First-principles data

Calculations on beta-NbNO ((010) plane strained biaxially by +1.5%, remaining dimensions unchanged) with r2SCAN+D3(BJ) yield a static k value of 30.
With r2SCAN+D3(BJ)-ATM, we obtain for Ba2LaNbO6 [I4/m, tetragonal] a volume of 16 Å^3/atom. In the lab, Ba2LaNbO6 (C2/m) shows a volume of 16.10 Å³/atom (diffraction).
Calculations on Li5AlO4 (pentalithium aluminate) [P2/m, monoclinic] with PBEsol yield a K0 of 112 GPa.
With GLLB-SC, we obtain for Sr3SbBr3 [Pm-3m, cubic] an electron effective mass of 0.46 m0.
Calculations on SnB2TiO6 [R-3, rhombohedral] ((11-20) in-plane biaxial strain of -1.6%) with PBEsol (remark: without LO-TO splitting) yield a maximum zone-center phonon frequency (no LO-TO splitting) of 1227 cm⁻¹.
Calculations on TiAlN2 [I41/amd, tetragonal] with LDA yield a N(E) within ~0.2 eV of EF of 0.279 states/eV per atom.
With r2SCAN, we obtain for MgTl2SeSTe2 [P1, triclinic] a harmonic mean of the directional hole effective masses of 0.204 m0.
With HSE06, we obtain for CdO (cadmium(II) oxide) [Fm-3m, cubic] ((001) in-plane biaxial strain of -1.2%) a calculated Eg (direct) of 2.285 eV, an E(ε) − E(0) of 2.500 meV per atom and an avg. in-plane stress (+ = tension) of -2.642 GPa. As measured, unstrained CdO (rocksalt, Fm-3m) has a smallest direct gap of 2.35 eV (direct optical gap).
With HISS, we obtain for Y2NiZn [Fm-3m] a N(E) within ~0.2 eV of EF of 0.472 states/eV per atom and a mean carrier speed at the Fermi energy of 5.949 10⁵ m/s.
Calculations on LaY2NC2 [P-3m1, trigonal] ((0001) in-plane biaxial strain of +2%) with PBEsol yield a volume of 17 Å^3/atom.
With HSE06, we obtain for In5Sb3Te3 [Pmm2, orthorhombic] a calculated Eg (direct) of 0.416 eV.
With BLYP, we obtain for HfPdCuSn [F-43m, cubic] a C44 of 39.60 GPa and a νH of 0.433.
Calculations on AuZn2AlTe4 [I-42m] with rVV10 yield a calculated Eg (direct) of 0.396 eV.
Calculations on Sr3Ca3Ga4As8 [C2] with PBEsol+D3 yield a volume of 25 Å^3/atom.
With r2SCAN, we obtain for NaYO2 (sodium yttrium oxide) [P63/mmc, hexagonal] (-2% strain applied along the [11-20] axis) a calculated Eg (direct) of 4.856 eV.
Calculations on ZnCd2STe2 [P3m1, trigonal] with PBEsol+SOC yield a softest optical mode frequency at q = 0 (negative if unstable) of 25.25 cm⁻¹.
Calculations on NbTiSiGe3 [C2, monoclinic] with r2SCAN yield an e-ph coupling constant of 0.292 and an electron mean free path at room temperature of 12.27 nm.
With r2SCAN, we obtain for SrNi2Si [Pmmn, orthorhombic] a mass per unit volume of 5.273 g/cm³, an average distance from each atom to its closest neighbor of 2.491 Å, a unit cell dimension a of 3.993 Å, a unit cell dimension b of 6.482 Å, a cell length c of 5.672 Å and a mean distance d_avg of the 14 nearest atoms from the Sr site of 3.323 Å. When SrNi2Si (Pmmn) is measured, a = 4.03, b = 6.512, c = 5.684 Å (X-ray diffraction, on the paper's own axes).
With PET-OMat-S (machine-learned potential), we obtain for SrMg2PtCd [I4mm, tetragonal] an enthalpy of formation of -0.5 eV atom⁻¹.
Calculations on β-CoGa with AM05 (remark: without LO-TO splitting) yield a maximum zone-center phonon frequency (no LO-TO splitting) of 249 cm⁻¹.
With HSE06, we obtain for Ag3SeF2 [Immm, orthorhombic] (remark: without LO-TO splitting) a maximum zone-center phonon frequency (no LO-TO splitting) of 235 cm⁻¹.
With rVV10, we obtain for CaMnBrCl5 [P1] a harmonic mean of the directional hole effective masses of 1.731 m0, a shear modulus (VRH average) of 5.68 GPa, a Young's modulus (Voigt–Reuss–Hill average) of 15.23 GPa, a largest normal-mode wavenumber at the simulation cell's Brillouin-zone center of 324.6 cm⁻¹, a largest atomic spin magnetic moment of 2.819 Bohr magnetons and a ΔE_mix vs. C2 CaMnCl6 and C2 CaMnBr6 of -2.050 meV per atom.
Calculations on HfNb3C4 [Pm-3m, cubic] with SevenNet-0 (machine-learned potential) yield a volume of 12 Å^3/atom.
Calculations on TiRh2Ge2 [I4/mmm, tetragonal] ((001) in-plane biaxial strain of +3%) with r2SCAN yield a unit cell dimension a of 4.065 Å, a cell length c of 9.935 Å, a mass per unit volume of 8.070 g/cm³, an average distance from each atom to its closest neighbor of 2.530 Å, a min. Ti–1NN distance of 3.106 Å and a first-shell Ti bond distance (max.) of 3.209 Å.